Computed values

CaGa2Te4 (No. 82) / r2SCAN+rVV10 / average volume per atom: 33 Å³/atom
F2Mn (No. 164) / r2SCAN+U / magnetization M: 0.8 μB per atom
AlCMg2Sb (No. 123) / r2SCAN / calculated density: 4.22 g/cm^3 / energy relative to competing phases: 238 meV per atom / E_coh: 3.55 eV atom⁻¹ / Fermi-level density of states: 0.03 per eV per atom
CoSi2U (No. 63) / r2SCAN / heat of formation: -0.6 eV atom⁻¹
Na6Se7Sn2 (No. 15), ion: Na, by: vacancy, directions: 1 / a learned potential (on structures that it relaxed and DFT didn't) / MLIP energy barrier for sodium migration via the vacancy mechanism: 0.27 eV
AgCd2GaS4 (No. 31) / HSEsol / calculated E_gap: 2.2 eV [measured: band gap 2.28 eV (single crystal, 297 K, optical absorption edge)]
AuCl2CsI (No. 139) / r2SCAN / average volume per atom: 36 Å³/atom
B4H4S6 (No. 1) / r2SCAN+D4 / average volume per atom: 19 Å³/atom
AlCuP2Se6 (No. 163) / r2SCAN+rVV10 / magnetization M: 0.0 μB per atom
CsCeYbF6 (F-43m) / r2SCAN+U / maximum local magnetic moment: 1.04 μB / saturation magnetization: 0.06 T / energetic preference for ferromagnetism over the lowest-lying alternative ordering: 2 meV per magnetic atom
Cs2P4Se11 (No. 5) / r2SCAN+rVV10 / heat of formation: -0.4 eV atom⁻¹
Li6TaNbS8 (F-43m) / HSE06 / calculated lowest direct bandgap: 3.91 eV
BiKSe2 (No. 166) / PBE / calculated E_gap: 1.1 eV [measured: band gap 1.09 eV (powder, diffuse reflectance)]
O6ThV2 (No. 123) / r2SCAN / calculated density: 6.57 g/cm^3 / energy relative to competing phases: 69 meV per atom / E_coh: 6.68 eV atom⁻¹ / Fermi-level density of states: 0.47 per eV per atom
CsF3Sn (No. 160) / HSE06+D3 / calculated lowest direct bandgap: 4.21 eV / calculated density: 4.58 g/cm^3 / energy relative to competing phases: 66 meV per atom
Mn2O3 (No. 15) / r2SCAN+U / spin polarisation of the current along its most favourable direction: 0.0 % / max. AM spin splitting: 0.00 eV / mean altermagnetic band splitting: 0.000 eV / energy by which the lowest altermagnetic ordering is favored over its best non-AM competitor: -302.7 meV per magnetic atom